Computed values

Task: estimate the PBEsol result for Si5C (Fmmm).
Answer: volume 18 Å³ per atom

Task: estimate the vdW-DF3-opt2 result for Sc2GeCl2 (R-3m).
Answer: density of states within about 0.2 eV of the Fermi level 0.252 states/eV per atom

Q: What does rev-vdW-DF2 give for IF5 (Cmc21) (+1% (001) biaxial strain)?
A: The energy relative to the unstrained cell is 0.141 meV/atom and the mean in-plane stress, positive in tension is 0.161 GPa.

Q: What does PET-OMat-S (machine-learned potential) give for Hf4AgIn3 (I4/mmm)?
A: The formation energy is -0.1 eV per atom.

Task: estimate the LAK result for BiCrBr6 (C2).
Answer: hole mass (harmonic mean over directions) 2.889 m_e and largest spin moment on one atom 3.008 μB

Task: estimate the rev-vdW-DF2 result for HfTe2 (P63mc) (-0.8% biaxial strain in the (0001) plane).
Answer: density of states within about 0.2 eV of the Fermi level 0.307 states/eV per atom, energy relative to the unstrained cell 0.846 meV/atom and mean in-plane stress, positive in tension -0.592 GPa

Q: What does PBEsol give for BeZn3Se4 (P-43m) (+3% axial strain along [001] at fixed cross-section)?
A: The mean electron effective mass is 0.13 electron masses.

Q: What does CHGNet 0.3.0 (machine-learned potential) give for a sheet of Sb4SSeTe4 (+1% uniaxial strain along a shortest lattice vector)?
A: The energy relative to the unstrained cell is 0.097 meV/atom and the uniaxial stress, positive in tension is 0.103 N/m.

Task: estimate the PBEsol result for InSnO3 (P-31m) (remark: doubtful).
Answer: static dielectric constant 12

Q: What does r²SCAN give for MgScTi4Ni6 (I4/mmm) (-1.6% uniaxial strain along [110])?
A: The volume is 14 Å³ per atom.

Q: What does LDA give for Kr (Im-3m) (at 1 GPa)?
A: The volume is 35 Å³ per atom.

Task: estimate the r²SCAN result for hexagonal Co3N (-1.5% (11-20) biaxial strain).
Answer: density of states within about 0.2 eV of the Fermi level 0.917 states/eV per atom, spin polarisation near the Fermi level -64.31 % and largest spin moment on one atom 1.294 μB

Q: What does HSEsol give for Cu3Co4Ru (Cm) (at the lattice parameters of Rh3Co4Ru)?
A: The density of states within about 0.2 eV of the Fermi level is 0.291 states/eV per atom, the spin polarisation near the Fermi level is -3.22 % and the largest spin moment on one atom is 2.243 μB.

Task: estimate the r2SCAN0 result for rhombohedral LaAlO3 (shear strain of +1.2% between the [1-100] and [11-20] directions).
Answer: calculated smallest direct gap 6.391 eV
As measured, unstrained LaAlO3 (perovskite, R-3c) has a band gap of 5.6 eV.

Task: estimate the SCAN+rVV10 result for C4H6O (C2/c).
Answer: formation energy -0.2 eV per atom

Task: estimate the r²SCAN result for Mg4Sn3S7 (Imm2) (at 2 GPa).
Answer: volume 20 Å³ per atom

Q: What does PBEsol give for Zr2Ni2Cu (C2/c) (remark: without LO-TO splitting)?
A: The highest zone-center phonon frequency is 290 cm⁻¹.

Task: estimate the SCAN+rVV10 result for VNi2Si (P21/m) (at 20 GPa).
Answer: reflectance at 589 nm 56.69 %, refractive index at 589 nm 3.680, extinction coefficient at 589 nm 3.476, refractive index at 193 nm 1.856 and extinction coefficient at 193 nm 2.023

Q: What does PBEsol give for Co2AgCu (R-3m) (90° spin-spiral state)?
A: The density of states within about 0.4 eV of the Fermi level is 1.500 states/eV per atom and the largest spin moment on one atom is 1.350 μB.

Task: estimate the HSEsol result for NbSTe (Cm).
Answer: calculated band gap 0.0 eV

Q: What does PBEsol+DMFT give for FeGaO3 (P63/mmc)?
A: The calculated band gap is 3.8 eV.
Experimentally, FeGaO3 (orthorhombic Pna21) has a band gap of 2.2 eV (powder, 300 K, UV-vis diffuse reflectance).

Task: estimate the PET-MAD-S 1.6+D3(BJ) (machine-learned potential) result for CH4 (I-43m) (at 1.5 GPa).
Answer: volume 8 Å³ per atom

Task: estimate the r²SCAN result for NiCo6Ge (P-6m2).
Answer: bulk modulus 192 GPa

Q: What does r²SCAN give for Ba3GeO4 (P4/mmm)?
A: The formation energy is -2.2 eV per atom.